Calculated properties

At the r²SCAN+U level, monoclinic Cr4O9Sb2 (C2/c, #15) shows an incompressibility of 123 GPa.
According to DFT-r2SCAN, monoclinic BGe15Nb31V (Cm, #8) has an incompressibility of 189 GPa.
According to r²SCAN+rVV10, monoclinic sodium lutetium bismuth telluride (Na2LuBiTe4) (P2/c, #13) has an incompressibility of 34 GPa.
At the r²SCAN+rVV10 level, Mg19OsS20 (Pmmm) shows an incompressibility of 84 GPa.
At the DFT-r2SCAN level, monoclinic hafnium titanium tungsten carbide (Hf3TiWC4) (Cm, #8) shows an incompressibility of 227 GPa.
At the DFT-r2SCAN level, rhombohedral BiAlO3 (R3c) shows an incompressibility of 133 GPa.
According to r²SCAN+rVV10, KGe3P3 (C2/m) has an incompressibility of 33 GPa.
According to r²SCAN+rVV10, monoclinic Cd6Sb2Te4Zn (C2, #5) has an incompressibility of 41 GPa.
According to DFT-r2SCAN, monoclinic V6Ni20ZnGa intermetallic (P21/m, #11) has an incompressibility of 222 GPa.
According to DFT-r2SCAN, cubic perovskite strontium metasilicate has an incompressibility of 229 GPa. In the lab, it shows a bulk modulus of 211 GPa (diamond-anvil cell P-V data).
According to DFT-r2SCAN, triclinic AgGe22MgO46 (P-1, #2) has an incompressibility of 216 GPa.
At the DFT-r2SCAN level, Ti2TaNbC4 (I-4m2) shows an incompressibility of 297 GPa.
At the DFT-r2SCAN level, Ti9Cd2Tl2Al2C5 (R3m) shows an incompressibility of 129 GPa.
According to DFT-r2SCAN, hexagonal Zr6AlSn intermetallic (P-6m2, #187) has an incompressibility of 104 GPa.
At the r²SCAN+U level, tetragonal iron chromite (I41/amd, #141) shows an incompressibility of 193 GPa. In the lab, FeCr2O4 (Fd-3m) shows a bulk modulus of 203.7 GPa (298 K, adiabatic).
At the DFT-r2SCAN level, hexagonal C18Si17SnTa36 (P-6m2, #187) shows an incompressibility of 233 GPa.
According to DFT-r2SCAN, orthorhombic Hf4CuAu3 intermetallic (Pmm2, #25) has an incompressibility of 147 GPa.
At the DFT-r2SCAN level, trigonal AlC3NSi3 (P3m1, #156) shows an incompressibility of 222 GPa.
According to r²SCAN+rVV10, monoclinic OSSi (C2, #5) has an incompressibility of 18 GPa.
At the r²SCAN+U level, cubic potassium calcium osmium oxide (K2CaOsO6) (Fm-3m, #225) shows an incompressibility of 91 GPa.
According to DFT-r2SCAN, NaPd6Ag (P63/mmc) has an incompressibility of 134 GPa.
At the DFT-r2SCAN level, orthorhombic KBaFe3Co3 intermetallic (Amm2, #38) shows an incompressibility of 28 GPa.
According to r²SCAN+rVV10, rhombohedral potassium yttrium cadmium sulfide (KYCd2S4) (R3m, #160) has an incompressibility of 53 GPa.
According to DFT-r2SCAN, orthorhombic calcium indium nitride (CaInN) (Pmma, #51) has an incompressibility of 51 GPa.
According to DFT-r2SCAN, ScHfCuAl3 (R-3m) has an incompressibility of 115 GPa.
According to r²SCAN+rVV10, monoclinic gallium tantalum fluoride (GaTaF6) (P2/c, #13) has an incompressibility of 19 GPa.
According to DFT-r2SCAN, cubic magnesium aluminate (P213, #198) has an incompressibility of 202 GPa. Experiment gives MgAl2O4 (normal spinel, Fd-3m) a bulk modulus of 193 GPa (literature compression study).
At the DFT-PBEsol level, tetragonal Y10Rh3Pd27 intermetallic (I4/m, #87) shows an incompressibility of 150 GPa.
At the DFT-r2SCAN level, Pa3P4 (I-43d) shows an incompressibility of 134 GPa.
According to DFT-r2SCAN, cubic zirconium(IV) nitride (I4132, #214) has an incompressibility of 190 GPa. In the lab, Zr3N4 (cubic, I-43d) shows a bulk modulus of 224 GPa.
According to DFT-r2SCAN, tetragonal Ag7Au11In2 intermetallic (P4mm, #99) has an incompressibility of 124 GPa.
According to DFT-r2SCAN, orthorhombic Y6Ni2Sn intermetallic (Immm, #71) has an incompressibility of 59 GPa.